Calculated properties

Crystal; Symmetry; Functional; Cell volume per atom [Å3/atom]; expt.
CuAg3; Pm-3m; EAM (force field); 15.8; -
BaSnF4; P4/nmm; PET-MAD-S 1.6+D3(BJ) (machine-learned potential); 16.8; -
Sr2HfSnO6; I4/m; SevenNet-l3i5 (machine-learned potential); 13.8; -
CdHg3Te4; #215; PBE; 37.3; -
W3PdGe2Si3; #42; PET-MAD-S 1.6 (machine-learned potential); 14.3; -
MgS; F-43m; PBE+D3; 23.0; MgS (Fm-3m): volume = 17.61 Å³/atom (diffraction)
NaCd; #59; LDA; 22.2; -
Mg3ZnTeSe3; #74; PBEsol; 21.3; -